Simulation summary

1. Pb₃SSe₂ (space group C2/c, no. 15): WC (remark: doubtful: it includes the strain energy of another functional's geometry) E_f -0.60 eV/atom
2. ScVO₄ (space group P2/c, no. 13): PET-OMat-S (machine-learned potential) (remark: without LO-TO splitting) top zone-centre optical mode 798 1/cm [experimental value: ScVO4 (I41/a): highest zone-centre phonon = 826.1 cm⁻¹ (powder, Raman)]
3. SO₂ (space group P2₁2₁2₁, no. 19), at 8 GPa: r²SCAN+D3(BJ) maximum first-shell O–neighbour separation r_max 1.452 Å, change in cell volume -27.04 %
4. Y₂Se₃ (space group R3̄c, no. 167): r2SCAN volume 28.9 A^3/atom
5. KLaTe₂ (space group R3̄m, no. 166): r2SCAN lowest q = 0 optical phonon frequency ν_opt (minus sign if imaginary) 86.31 1/cm, average ε_∞ 5.573, zero-frequency electronic refractive index (directional average) 2.361, Δn (n_e − n_o) -0.352
6. Zr₃Pd₄Sb₄ (space group I4̄2m, no. 121): HSE06 lowest q = 0 optical phonon frequency ν_opt (minus sign if imaginary) 94.24 1/cm
7. HgSc₂SeTe₃ (space group P1, no. 1): r2SCAN (remark: without LO-TO splitting) top zone-centre optical mode 276 1/cm
8. Ti₂NbSb (space group Ama2, no. 40): r2SCAN near-Fermi-level density of states (DOS, window half-width ≈ 0.2 eV) 1.322 states/eV per atom
9. NaAsS₂ (space group C2/c, no. 15): r2SCAN hole conductivity effective mass (directional harmonic mean) 1.022 m₀
10. Mo₄SiC₂P (space group P6̄m2, no. 187): PET-OMAD-S (machine-learned potential) E_f -0.26 eV/atom
11. Cd₅PbSe₄Te₂ (space group P3m1, no. 156): PBEsol volume 31.7 A^3/atom
12. Cd₄SeTe₃ (space group I4̄2m, no. 121): PBEsol (remark: doubtful) average ε_∞ 8.977, zero-frequency electronic refractive index (directional average) 2.996
13. Mg2PN3 (space group Cmc21): PET-OMAD-S (machine-learned potential) volume 10.8 A^3/atom [experimental value: volume = 10.87 Å³/atom (diffraction)]
14. Ga4Te5Se (space group P1): HSE06 volume 31.3 A^3/atom
15. Ti₂SiO (space group R3m, no. 160): MACE-MPA-0 (machine-learned potential) (remark: doubtful: it relaxed to a cell whose proportions differ from the given one's by over 8%) lowest q = 0 optical phonon frequency ν_opt (minus sign if imaginary) 141.2 1/cm
16. AgCuZnSiTe2Se2 (space group P1): PET-OMat-S (machine-learned potential) transverse wave speed c_T in a polycrystalline solid 1.916 km/s, Debye temperature derived from elastic moduli 215.6 K